compound; case; functional; calculated energy gap [eV]; experiment
wurtzite beryllium oxide; on the r2SCAN structure; r²SCAN0; 10.89; band gap 10.6 eV (wurtzite)